DFT results

Compound; Symmetry; Functional; Remark; Result; experimental value
Cs13Ag5F19; P-1, No. 2; r2SCAN; the magnetic order is undecided; magnetic moment 0.03 μB per atom; -
RbRhIrF6; Pmmm, No. 47; r2SCAN linear response; -; θCW (linear response) -367 K; -
Rb2Mn2(TeO3)3; R3m; r2SCAN+U; -; enthalpy of formation -1.61 eV per atom; -
RbInAl2; C2, No. 5; HSE06; -; calculated direct band gap 0.53 eV; -
MgAsP; Pna2_1, No. 33; HSE06; -; calculated electronic band gap 1.84 eV; -
Ag5Pb2O6; C2, No. 5; r2SCAN; -; enthalpy of formation -0.49 eV per atom; -
4H-silicon carbide; -; the RPA on the volume (on PBEsol's orbitals); -; RPA equilibrium volume 10.44 Å^3/atom; SiC (24-layer polytype, R3m): volume = 10.37 Å³/atom (diffraction)
HfTiMoN; P4/nmm, No. 129; r2SCAN; -; bulk elastic modulus 220 GPa; -